Computed values

| formula | space group | method | remark | result | measured |
|---|---|---|---|---|---|
| orthorhombic Cs2CdSn3Se8 | P212121 | HSE06 | - | calculated minimum direct band gap 2.35 eV | band gap 2.16 eV (orthorhombic) |
| B2 ScCu | Pm-3m | PBEsol | - | mean atomic volume 16.6 Å3/atom | volume 17.26 Å³/atom (diffraction) |
| rutile zinc fluoride | P42/mnm | HSEsol | of the electrons alone, at long wavelengths | optical index n 1.53; double refraction 0.0315 | refractive index 1.497 (rutile, single crystal) |
| Ba2GaSe4 | P21/c | LAK | - | E_f -1.65 eV atom⁻¹ | - |